Calculated properties

Formula & Space group & measured & Theory & Energy of formation [eV per atom] \\
\hline
TaYBa2O6 & I4/m, #87 & - & DFT (r2SCAN) & -3.48 \\
BiCa2O4 & Pbam, #55 & - & DFT (r2SCAN) & -2.33 \\
Mn2F5 & P4/n, #85 & - & r2SCAN+U & -2.77 \\
CrMoO4 & Cmmm & - & hybrid DFT (HSE06) & -2.08 \\
Ba(OH)2·3H2O & Pm & Ba(OH)2(H2O)3 (Pnma): formation enthalpy -442 kcal/mol (298 K) & r2SCAN+rVV10 & -1.38 \\
Pd6RuMn & Fm-3m, #225 & - & DFT (r2SCAN) & -0.12 \\
(HBr)2(SBr2) & C2 & - & rev-vdW-DF2 & -0.05 \\
FeMg2CaH8 & P-3m1, #164 & - & DFT (r2SCAN) & -0.41 \\
PtAs2O6 & P-31m, #162 & - & DFT (r2SCAN) & -0.94 \\
Mo9P & Cmcm, #63 & - & DFT (PBE) & -0.06 \\
HgBa2Se2 & P4/nmm, #129 & - & HSEsol & -1.76 \\
Al2NiFe & Fm-3m, #225 & AlFe0.5Ni0.5 (alloy, Pm-3m): formation enthalpy -89 kJ/mol (high-temperature direct synthesis calorimetry) & DFT (PBE) & -0.50 \\